DFT (LDA) predicts that the (11-20) surface plane of hexagonal TaNbC2 (P-6m2, No. 187) (3.7 Å thick film) has a DOS within ~0.2 eV of E_F of 0.343 states/eV per atom.
DFT-PBE predicts that monoclinic HfSSe (Cm, No. 8) has a harmonic mean of the directional hole effective masses of 0.302 m_0.
DFT-PBE predicts that N-site C (C_N) (next to 1 Hf, 3 Nb and 2 Ta) in monoclinic HfTaNb4N6 (Pm, No. 6) (on 1 of 12 sublattice sites) has a DOS within ~0.4 eV of E_F of 0.304 states/eV per atom.
DFT-PBEsol gives the (001) surface plane of monoclinic Cu5Zn2 (C2/m, No. 12) (5.8 Å thick film) an average nearest-neighbor distance ⟨d_NN⟩ of 2.449 angstrom, a geometric slab thickness excluding atomic radii of 4.802 angstrom and a separation of the closest pair of atoms of 2.435 angstrom.
SevenNet-0 (machine-learned potential) gives 2H-WS2 (P63/mmc) (remark: doubtful: it includes the strain energy of another functional's geometry) a ΔE_f of -0.9 eV atom⁻¹. Experimentally, it has a formation enthalpy of -259.4 kJ/mol (hexagonal, 298 K).
PW91 predicts that a (110)-oriented slab of RuNi (roughly 9 Å in thickness, a {100} face of the cubic parent, outermost ruthenium substituted with aluminum) has a DOS within ~0.2 eV of E_F of 1.049 states/eV per atom.
DFT-r2SCAN gives the (11-20) surface plane of rhombohedral SnGe (R-3m, No. 166) (d_slab = 8.8 Å, hydrogen termination) a calculated smallest valence-to-conduction band gap at the same k-point of 0.462 eV.
DFT-PBEsol predicts that the (100) surface plane of orthorhombic Ag5Cl3Br2 (Immm, No. 71) (3.9 Å thick film) has an EA of 4.0 eV.
PBEsol+D3 gives a free-standing 2D crystal of trigonal SnSTe (P3m1, No. 156) (2L) a work function Φ of 5.0 eV.
PET-OMat-S (machine-learned potential) predicts that the (11-20) surface plane of trigonal CdHgTe2 (P3m1, No. 156) (9.2 Å thick film) has a γ_surf of 0.1 J/m^2.
HSE06@PBE predicts that the (11-20) surface plane of w-BN (P6_3mc, No. 186) (11.5 Å thick film) has a calculated smallest valence-to-conduction band gap at the same k-point of 5.779 eV. Measurements on BN (hexagonal (layered), P63/mmc) find a smallest direct gap of 6.42 eV (film, 300 K, photocurrent excitation spectroscopy).
rev-vdW-DF2 predicts that a free-standing 2D crystal of rhombohedral CdPSe3 (R-3, No. 148) (1 layer thick) has a cleavage energy E_cl of 0.3 J/m^2.
DFT-PBEsol gives Li-site Pd (Pd_Li) in NaCl-type LiH (on 1 of 27 sublattice sites) (remark: doubtful) a ⟨d⟩ from the doped site to its 6 NNs of 1.933 angstrom.
DFT-r2SCAN predicts that calcite CaCO3 (R-3c) (remark: doubtful: it includes the strain energy of another functional's geometry) has a ΔE_f of -2.4 eV atom⁻¹. In the lab, CaCO3 (R-3c) shows a formation enthalpy of -1207 kJ/mol (trigonal).
DFT-r2SCAN predicts that the (001) surface plane of δ-TiN (6.3 Å thick film) has a DOS within ~0.2 eV of E_F of 0.386 states/eV per atom.
DFT-PBEsol gives the (100) surface plane of orthorhombic HfPtGe2 (Pmn2_1, No. 31) (5.7 Å thick film) a calculated band gap E_g of 0.0 eV.
SCC-DFTB (tight binding) gives the (11-20) surface plane of 2H-Ag (5.9 Å thick film) a DOS within ~0.2 eV of E_F of 0.342 states/eV per atom.
HSE06@PBE gives a neutral vacancy on the S sublattice (V_S) in beta-NaS (P6_3/mmc, No. 194) (32 atoms/cell) a calculated largest energy gap near the Fermi level of 2.474 eV and a calculated E_LUMO − E_HOMO of 2.474 eV.
LAK gives KNa3Ta2Nb2O12 (P-4m2) (remark: doubtful) an effective mass of electrons of 0.46 m_0.
vdW-DF-cx gives Mg-site Ca (Ca_Mg) in cubic Mg8SiGe3 (Pm-3m, No. 221) (on 1 of 16 sublattice sites) (remark: doubtful: it includes the strain energy of another functional's geometry) a substitutional energy of -0.5 eV.
PET-OMat-S (machine-learned potential) predicts that tetragonal GdYN2 (P4/mmm, No. 123) has a c44 of 109.8 GPa.
DFT-PBE predicts that orthorhombic TiC2O6 (C222, No. 21) has a ΔE_f of -1.5 eV atom⁻¹.
DFT-PBEsol predicts that wurtzite GaN has a calculated largest energy gap near the Fermi level of 1.875 eV and a calculated E_LUMO − E_HOMO of 1.875 eV. Measurements on it find a band gap of 3.4 eV (hexagonal).
RPBE predicts that the (11-20) surface plane of CuPt-ordered In2SbAs (R3m, No. 160) (6.8 Å thick film) has an IP of 4.6 eV.